DFT results

cubic Ni2GdO4 [No. 227] was studied in r²SCAN, where its volume equals 11.7 Å³/atom.

hexagonal GaMnCe3S7 [No. 173] was studied in r²SCAN, where its volume equals 22.5 Å³/atom.

hexagonal Ga2CaP2 [No. 194] was studied in r²SCAN, where its volume equals 20.9 Å³/atom.

Within r2SCAN+rVV10, As2Te3O11 [P-1] is found to have a volume of 14.5 Å³/atom.

high-temperature WLa2O6 was studied in r²SCAN, where its volume equals 15.1 Å³/atom. In the lab, it shows a volume of 15.04 Å³/atom (298 K, diffraction).

orthorhombic ZnMgSe2 [No. 33] was studied in r2SCAN+rVV10, where its volume equals 24.2 Å³/atom.

Within r²SCAN, rhombohedral AgYO2 [No. 166] is found to have a volume of 16.5 Å³/atom.

orthorhombic triiron tetraoxide (Fe3O4) [No. 74] was studied in r2SCAN+U, where its volume equals 10.7 Å³/atom. As measured, Fe3O4 (Fd-3m) has a volume of 10.56 Å³/atom (diffraction).

Sn2Sb2Te4S [P-3m1] was studied in r2SCAN+rVV10, where its volume equals 30.6 Å³/atom.

Within r²SCAN, orthorhombic AlNa3P2 [No. 72] is found to have a volume of 22.3 Å³/atom. In the lab, it shows a volume of 22.63 Å³/atom (diffraction).

zinc-blende aluminium nitride was studied in r²SCAN, where its volume equals 10.4 Å³/atom. Measurements on AlN (P63mc) find a volume of 10.43 Å³/atom (diffraction).

YbPtSb [F-43m] was studied in r²SCAN, where its volume equals 23.6 Å³/atom.

orthorhombic La2SrO4 [No. 62] was studied in r²SCAN, where its volume equals 16.7 Å³/atom.

Within r²SCAN, monoclinic Pd2BaS4 [No. 11] is found to have a volume of 22.5 Å³/atom.

tetragonal In2TeSe2 [No. 109] was studied in r2SCAN+rVV10, where its volume equals 33.9 Å³/atom.

triclinic Ag3SbF12 [No. 2] was studied in r²SCAN, where its volume equals 14.7 Å³/atom.

Within r²SCAN, rhombohedral NbSrF6 [No. 166] is found to have a volume of 21.2 Å³/atom.

Zn7P10 [Fdd2] was studied in r²SCAN, where its volume equals 18.0 Å³/atom.

Within r²SCAN, monoclinic Au3BiO6 [No. 12] is found to have a volume of 14.6 Å³/atom.

double perovskite BiLaSr2O6 was studied in r²SCAN, where its volume equals 15.9 Å³/atom.

Within r²SCAN, trigonal MgAs2O6 [No. 162] is found to have a volume of 10.0 Å³/atom.

Within r²SCAN, cubic Sr4NaB3N6 [No. 229] is found to have a volume of 15.3 Å³/atom. As measured, it has a volume of 15.48 Å³/atom (diffraction).

Within r²SCAN, monoclinic yttrium oxide hydroxide (YO(OH)) [No. 11] is found to have a volume of 11.0 Å³/atom.

Within r²SCAN, monoclinic V2SnBaO8 [No. 12] is found to have a volume of 15.9 Å³/atom.